Calculated properties

MnReGe2 in P21 / SevenNet-l3i5 (machine-learned potential) / bulk modulus B0: 146 GPa
SnGeSeTe in R3m / PET-MAD-S 1.6 (machine-learned potential) (remark: doubtful: it relaxed to a cell whose proportions differ from the given one's by over 8%) / bulk modulus B0: 28 GPa
MgCd4Te5 in I-4m2 / MACE-MPA-0 (machine-learned potential) / bulk modulus B0: 33 GPa
TiMoN2 in P-3m1 / MACE-MPA-0 (machine-learned potential) / bulk modulus B0: 360 GPa
Ta2RuCo in P4/mmm / PET-OMat-S (machine-learned potential) (remark: not the ground state) / bulk modulus B0: 224 GPa
Ta4Si3C in Pm-3m / DFT-PBE / bulk modulus B0: 182 GPa
Sr6MgCdIr2O12 in R32 / MACE-MPA-0 (machine-learned potential) / bulk modulus B0: 104 GPa
Ta2Nb4C3 in C2/m / DFT (LDA) / bulk modulus B0: 256 GPa
Pb4Se3S in Pm-3m / PET-OMAD-S (machine-learned potential) / bulk modulus B0: 49 GPa
HfNb2VO8 in P2/m / PET-OMat-S (machine-learned potential) / bulk modulus B0: 177 GPa
Pb2MoWO8 in I-4 / PET-MAD-S 1.6 (machine-learned potential) / bulk modulus B0: 72 GPa
Ga3SbS4 in I4/mmm / DFT-PBEsol / bulk modulus B0: 72 GPa
Zn3CdTe4 in P-43m / bond-order (force field) / bulk modulus B0: 48 GPa
InAlGa2Sb4 in Pmm2 / DFT-PBEsol / bulk modulus B0: 49 GPa
Zn2SeTe in P3m1 / DFT-PBEsol / bulk modulus B0: 56 GPa
magnesium tantalate in Amm2 / DFT (r2SCAN) / bulk modulus B0: 63 GPa; vs experiment: MgTa2O6 (P42/mnm): bulk modulus = 205.8 GPa (powder, high-pressure synchrotron X-ray diffraction)
Sr3Ca4La in Im-3m / PET-OMAD-S (machine-learned potential) / bulk modulus B0: 16 GPa
In2AlGa5As8 in Cm / PET-OMat-S (machine-learned potential) / bulk modulus B0: 58 GPa
CsRb2TaO8 in I-42m / MACE-MPA-0 (machine-learned potential) / bulk modulus B0: 39 GPa
Hg6MgZnS6Se2 in Cm / PET-MAD-S 1.6 (machine-learned potential) / bulk modulus B0: 54 GPa
TiMoSi2 in Pmn21 / PET-OMat-S (machine-learned potential) / bulk modulus B0: 171 GPa
Cd2ZnHgTe4 in Cm / DFT (r2SCAN) / bulk modulus B0: 42 GPa
Al3InO6 in R3 / DFT (LDA) / bulk modulus B0: 228 GPa
LaY5Nb2O14 in C2/m / SevenNet-0+D3(BJ) (machine-learned potential) / bulk modulus B0: 137 GPa
Be2CdZnTe2Se2 in Cm / DFT-PBEsol / bulk modulus B0: 58 GPa
antiperovskite Sc3InC in Pm-3m / DFT (r2SCAN) / bulk modulus B0: 104 GPa
SnGe4STe4 in R3m / PET-OMat-S (machine-learned potential) / bulk modulus B0: 30 GPa
Li2KAgF4 in I-4 / DFT-PBE / bulk modulus B0: 36 GPa
Ga3AlN2P2 in Cm / PET-MAD-S 1.6+D3(BJ) (machine-learned potential) / bulk modulus B0: 121 GPa
CoCu2 in I4/mmm / PET-OMat-S (machine-learned potential) / bulk modulus B0: 160 GPa
Be3Mg in P-6m2 / DFT-PBEsol / bulk modulus B0: 80 GPa
Li2BiAsO6 in R3 / DFT (LDA) / bulk modulus B0: 88 GPa